{"formula": "Ba3CuMn2O9", "sg": "P63/mmc", "xc": "r²SCAN", "heat of formation [eV per atom]": -2.2}
{"formula": "cubic perovskite RbPbF₃", "sg": "Pm3̄m", "xc": "r²SCAN", "theoretical density [g/cm^3]": 5.26, "decomposition energy ΔE_d (compound minus competing phases) [meV per atom]": 61, "E_coh [eV per atom]": 3.88}
{"formula": "Zn(OH)F", "sg": "P3m1", "case": "compare: structure", "measured": "Zn(OH)F (Pnma): volume 9.38 Å³/atom (diffraction)", "xc": "DFT-LDA", "V_0 (LDA) [A^3/atom]": 9.03, "energy of formation ΔE_f (DFT-LDA) [eV per atom]": -1.837}
{"formula": "half-Heusler LiBeAs", "xc": "HSE", "computed E_gap [eV]": 1.5}
{"formula": "Sr2As", "sg": "R-3m", "xc": "r²SCAN", "theoretical density [g/cm^3]": 3.07, "E_coh [eV per atom]": 3.20, "DOS at E_F [per eV per atom]": 0.501}
{"formula": "NH₄Br₂", "sg": "P4/nmm", "xc": "r2SCAN+rVV10", "magnetic moment [Bohr magnetons per atom]": 0.0}
{"formula": "monoclinic Li3InCl6", "sg": "C2/m", "xc": "GGA-PBEsol", "atomic volume [A^3/atom]": 21}
{"formula": "Co₂FeO₃F", "sg": "Ima2", "xc": "r2SCAN+U+rVV10", "theoretical density [g/cm^3]": 5.19, "decomposition energy ΔE_d (compound minus competing phases) [meV per atom]": 36}
{"formula": "Ba₂RhIrN₂", "sg": "P4/mmm", "xc": "r²SCAN", "heat of formation [eV per atom]": -0.7}
{"formula": "BiSeI", "sg": "P3m1", "xc": "r2SCAN with spin-orbit coupling", "r²SCAN spin-splitting energy ΔE at the VBM [meV]": 156, "r2SCAN-calculated Rashba SOC parameter α of the VB edge [eV Å]": 1.31, "r²SCAN VB-edge uniaxial spin fraction [%]": 50, "spin splitting at the bottom of the conduction band with the r2SCAN meta-GGA [meV]": 484, "Rashba coupling strength α_R at the bottom of the conduction band in r2SCAN [eV Å]": 3.58}
{"formula": "YAlSiSe", "sg": "P3m1", "xc": "HSE", "computed minimum direct band gap [eV]": 1.42, "theoretical density [g/cm^3]": 3.88}
{"formula": "BaSrNCl", "sg": "R3̄m", "xc": "G0W0 from r2SCAN", "computed E_g,dir − E_g (G0W0, no excitonic effects) [eV]": 0.00}
{"formula": "Be₁₁Al₂C₇", "sg": "R3m", "xc": "r²SCAN", "magnetic moment [Bohr magnetons per atom]": 0.0}
{"formula": "ScIrF₆", "sg": "Fm3̄m", "xc": "r²SCAN", "atomic volume [A^3/atom]": 16}
{"formula": "BPS₃", "sg": "P2₁3", "xc": "r2SCAN+rVV10", "heat of formation [eV per atom]": -0.3}
{"formula": "WN₂", "sg": "P6̄m2", "xc": "r²SCAN", "bulk elastic modulus [GPa]": 376}
{"formula": "half-Heusler LiMgBi", "xc": "PBEsol's harmonic phonons", "zero-point renormalization of the band gap at fixed lattice parameters [meV]": -28, "electron–phonon renormalisation of the band gap at 300 K without thermal expansion [meV]": -64}
{"formula": "Y₂Ni₂In", "sg": "Cmmm", "xc": "GGA-PBE", "atomic volume [A^3/atom]": 21}
{"formula": "ZrCoAs", "sg": "F4̄3m", "xc": "GGA-PBE", "computed minimum direct band gap [eV]": 1.95}
{"formula": "CaGdAgF₆", "sg": "P6̄", "xc": "r²SCAN", "remark": "the magnetic order is undecided", "magnetic moment [Bohr magnetons per atom]": 0.0}
{"formula": "Mn₃Ni₃SbAs₂", "sg": "P6̄2m", "xc": "r²SCAN", "theoretical density [g/cm^3]": 7.70, "decomposition energy ΔE_d (compound minus competing phases) [meV per atom]": 88, "E_coh [eV per atom]": 3.86, "DOS at E_F [per eV per atom]": 0.35}
{"formula": "AuSbTe", "sg": "C2/m", "xc": "GGA-PBEsol", "heat of formation [eV per atom]": -0.1}
{"formula": "BeP2O4F4", "sg": "I-4", "xc": "HSE", "computed minimum direct band gap [eV]": 8.31}
{"formula": "CrTaN2", "sg": "P63/mmc", "xc": "r²SCAN", "magnetic moment [Bohr magnetons per atom]": 0.0}
{"formula": "AcSiO₂N", "sg": "P2₁", "xc": "r²SCAN", "atomic volume [A^3/atom]": 15}
{"formula": "TlBiSe₂", "sg": "R3̄m", "xc": "r2SCAN+rVV10", "computed difference between the minimum direct gap and the fundamental band gap of the freestanding monolayer [eV]": 0.32, "isolated-layer ionization energy IE (work function if metallic) [eV]": 5.38, "vacuum level offset ΔE_vac between the two sides of an isolated layer [eV]": 1.61, "computed band gap increase from bulk to freestanding monolayer [eV]": 0.79, "total magnetic moment per area of an isolated single layer [μB per nm²]": 0}
{"formula": "Li₂TcO₃", "sg": "C2/m", "xc": "r²SCAN", "largest atomic magnetic moment [μB]": 1.21, "spontaneous magnetization [T]": 0.00, "energetic preference for ferromagnetism over the lowest-lying alternative ordering [meV per magnetic atom]": -374}
{"formula": "SmCuP₂", "sg": "I4/mmm", "xc": "the Hubbard-I limit (on PBEsol, with multiplets scaled to measurement)", "unoccupied 4f state energy measured from the Fermi energy [eV]": 1.80, "lanthanide valence in the Hubbard-I approximation": 3}
{"formula": "CsZnSbTe", "sg": "P4/nmm", "xc": "GGA-PBE", "atomic volume [A^3/atom]": 38}
{"formula": "RbCuF₄", "sg": "Cmcm", "xc": "r²SCAN", "heat of formation [eV per atom]": -2.2}
{"formula": "ilmenite FeTiO₃", "measured": "ordered moment 4 μB (ilmenite, for Fe)", "xc": "r²SCAN", "largest atomic magnetic moment [μB]": 3.51, "spontaneous magnetization [T]": 0.91, "energetic preference for ferromagnetism over the lowest-lying alternative ordering [meV per magnetic atom]": 24}
{"formula": "La2Rh2Pb", "sg": "P4/mbm", "xc": "r²SCAN", "atomic volume [A^3/atom]": 24}